Computed values

Within AFQMC on cohesion (with the RPA's size correction), Rb₂HgSnTe₄ (rubidium mercury tin telluride) (I4̄2m) is found to have a cohesive energy by AFQMC of 2.56 eV per atom and a share of the cohesive energy that comes from correlation of 49 %.

Within r2SCAN, CaAg₂Ge₂ (calcium silver germanide) (I4/mmm) is found to have a shear modulus of 33 GPa and a Young's modulus of 86 GPa.

In experiments on TlNi2S2 (I4/mmm), the band gap is 0 eV (ThCr2Si2-type tetragonal, metallic, no gap). Within r2SCAN, TlNi₂S₂ (thallium nickel sulfide) (I4/mmm) is found to have a computed band gap of 0.0 eV.

A (111) slab of Ho₄NiRh₃ intermetallic (Pmmm) (NSP calculation) was studied in r2SCAN, where its surface energy equals 1.4 J/m2.

Within r2SCAN+rVV10, ZrAsTe (Immm) is found to have a net moment of 0.0 μB/atom.

Measurements on BaZnP2O7 (P-1) find a volume of 13.01 Å³/atom (diffraction). Within r2SCAN0, BaZnP2O7 (P-1) is found to have a volume of 13 Å³/atom.

Within r2SCAN+rVV10, cubic perovskite potassium magnesium chloride is found to have a net moment of 0.0 μB/atom.

Within G₀W₀@HSE06 with spin-orbit coupling, Sb2TeI (R-3m) (start: HSE06) is found to have a computed band gap of 0.4 eV.